DFT results

Task: estimate the PBE result for MgBe₂P₂ [P3̄m1, No. 164] (under uniaxial strain of -2.4% in the [112̄0] direction).
Answer: static k value 17.3

Q: What does PBEsol give for NaCl-type CeSb?
A: The volume is 30.6 A^3/atom.

Task: estimate the PBE+D3(BJ) result for ordered WSe₁.₂₅Te₀.₇₅ [P3m1, No. 156].
Answer: calculated electronic band gap 0.48 eV

Q: What does PBE give for a sheet of MoNbS4 (on the lattice of MoVS4)?
A: The electron work function is 5.95 eV.

Q: What does PBEsol give for inverse spinel Mg₂SnO₄ [Imma, No. 74]?
A: The calculated Eg^dir is 2.723 eV.

Q: What does MACE-MPA-0 (machine-learned potential) give for Hf2ZrNbO8 [Pmm2] (remark: without LO-TO splitting)?
A: The top zone-centre optical mode is 672 1/cm.

Task: estimate the PBEsol result for CSi₂N₄ [P2₁/m, No. 11] (remark: without LO-TO splitting).
Answer: top zone-centre optical mode 1197 1/cm

Task: estimate the PBEsol result for ordered AlAs₀.₅Sb₀.₅ [P3m1, No. 156] (-1% (0001) biaxial strain).
Answer: calculated Eg^dir 0.334 eV

Q: What does vdW-DF-cx give for FeCoMnNi [Pmmm, No. 47] (remark: not the ground state)?
A: The volume is 10.4 A^3/atom.

Task: estimate the PBEsol result for BaTiTe₂H₂ [Pmm2, No. 25] (+2.25% (100) biaxial strain).
Answer: strain-induced change in total energy 8.656 meV per atom and mean in-plane stress σ∥ (positive = tensile) 3.102 GPa

Q: What does PBEsol give for ordered SrZr₀.₅Ti₀.₅O₃ [I4/m, No. 87] (+1.5% (100) biaxial strain)?
A: The volume is 13.0 A^3/atom.

Task: estimate the PBEsol result for Ge9C [Cm] (+3% biaxial strain in the (010) plane).
Answer: lattice parameter along the a axis 13.15 Å, b lattice parameter 3.811 Å, c lattice constant 9.756 Å, density ρ 5.189 g/cm^3, average nearest-neighbour interatomic distance 2.308 Å and minimum distance from C to its nearest neighbors 2.049 Å

Task: estimate the GFN1-xTB (tight binding) result for beta-AgI [P6₃mc, No. 186].
Answer: volume 36.0 A^3/atom
Experimentally, it has a volume of 34.03 Å³/atom (diffraction).

Q: What does GFN1-xTB (tight binding) give for Ge₈SiC [Imm2, No. 44] ([100]–[010] shear strain: +3.38%)?
A: The average DOS within approximately ±0.2 eV of the Fermi level is 0.057 states/eV per atom, the strain-induced change in total energy is 2.361 meV per atom and the τ is 1.040 GPa.

Task: estimate the Stillinger-Weber (force field) result for a 2D slab of ordered MoTe₁.₅S₀.₅ (remark: without LO-TO splitting).
Answer: top zone-centre optical mode 458 1/cm

Q: What does PBEsol give for HfZr₂O₆ [Immm, No. 71]?
A: The volume is 10.7 A^3/atom.